When Na5LiFe2(CO3)2(PO4)2 [Pm] is calculated with r²SCAN+U, the electron density of states mass is 3.5 m_e, the effective density of conduction states at 300 K is 1.7e+20 per cm³, the distance to the next conduction band of its spin is 0.10 eV, the hole density of states mass is 23 m_e, the effective density of valence states at 300 K is 2.8e+21 per cm³ and the distance to the next valence band of its spin is 0.09 eV.
When BaCuAmSe3 (barium copper americium selenide) [Cmcm, no. 63] is calculated with r²SCAN+rVV10, the site moments (Cu) is -0.08 μB and the site moments (Am) is 6.00 μB.
We ran r²SCAN+rVV10 on K8BeZr6Cl20 (potassium beryllium zirconium chloride) [Fm-3m, no. 225] and found that its electrons per atom (filled shells, K 3p) is 6.0, its band centre from the valence band top (filled shells, K 3p) is -14.11 eV, its electrons per atom (filled shells, Zr 4d) is 2.8, its band centre from the valence band top (filled shells, Zr 4d) is -2.50 eV, its electrons per atom (filled shells, Cl 3p) is 5.5 and its band centre from the valence band top (filled shells, Cl 3p) is -4.40 eV.
When NiAsTe4 [P2/m] is calculated with r²SCAN+rVV10, the mean Bader basin volume (Ni) is 12.4 Å³, the mean Bader basin volume (As) is 19.3 Å³ and the mean Bader basin volume (Te) is 31.1 Å³.
When MgIrNbO6 (magnesium iridium niobium oxide) [P42nm, no. 102] is calculated with r²SCAN shifted to the HSE06 gap, the refractive index at long wavelengths is 2.77, the electronic permittivity is 7.65, the refractive index at 589 nm is 3.79, the birefringence at long wavelengths is 0.042, the birefringence at 589 nm is 0.002 and the onset of direct absorption at 1 per μm is 1.57 eV.
When LaFeIrO6 (lanthanum iron iridium oxide) [P312, no. 149] is calculated with r²SCAN+U, the energy of formation is -1.93 eV per atom.
We ran r2SCAN meta-GGA on Y2Ti4O11 (yttrium titanium oxide) [C2/c, no. 15] and found that its mean Bader charge (Y) is 2.31 e, its mean Bader charge (Ti) is 2.31 e and its mean Bader charge (O) is -1.26 e.
When CsCr3Te5 (cesium chromium telluride) [C2/m, no. 12] is calculated with r²SCAN+rVV10, the volume is 28.7 Å³ per atom.
When Sr3CoTaO7 [Aea2] is calculated with r²SCAN+U, the nearest neighbours (Co–O) is 1.86 Å, the nearest neighbours (Ta–O) is 1.90 Å and the nearest neighbours (Sr–O) is 2.33 Å.
We ran r2SCAN meta-GGA on intermetallic Ca2AgAu3Al4 [P-4m2, no. 115] and found that its interband ε2 (3 eV) is 5.8 and its interband ε2 (5 eV) is 5.7.
When intermetallic Ca2Pd4Bi3 [Cmce, no. 64] is calculated with r2SCAN meta-GGA, the states at Fermi level with spin-orbit coupling is 0.35 per eV per atom.
We ran r2SCAN meta-GGA on BeGa2S4 [I-42m] and found that its electrons per atom (filled shells, Ga 4s) is 0.9, its band centre from the valence band top (filled shells, Ga 4s) is -7.13 eV, its electrons per atom (filled shells, Ga 4p) is 1.6, its electrons per atom (filled shells, S 3p) is 4.5 and its band centre from the valence band top (filled shells, S 3p) is -2.38 eV.
We ran r2SCAN meta-GGA on Y3Mo2N6 [I4/mmm] and found that its electrons per atom (filled shells, Y 4d) is 1.4, its band centre from the Fermi level (filled shells, Y 4d) is -4.12 eV, its electrons per atom (filled shells, Mo 4d) is 4.0, its band centre from the Fermi level (filled shells, Mo 4d) is -5.01 eV, its electrons per atom (filled shells, N 2p) is 4.1 and its band centre from the Fermi level (filled shells, N 2p) is -4.47 eV.
In experiments on C4H13Na5O16P2 (C2/c), the volume is 10.11 Å³/atom (diffraction). When C4H13Na5O16P2 [C2/c, no. 15] is calculated with r²SCAN+rVV10, the volume is 9.8 Å³ per atom.
We ran HSE06 hybrid DFT on RhIrBr6 [C2] and found that its calculated least direct gap is 2.45 eV, its calculated band gap with spin-orbit coupling is 2.24 eV and its calculated least direct gap with spin-orbit coupling is 2.34 eV.
When intermetallic Hf2MoIr [Fm-3m, no. 225] is calculated with r2SCAN meta-GGA, the energy of formation is -0.64 eV per atom.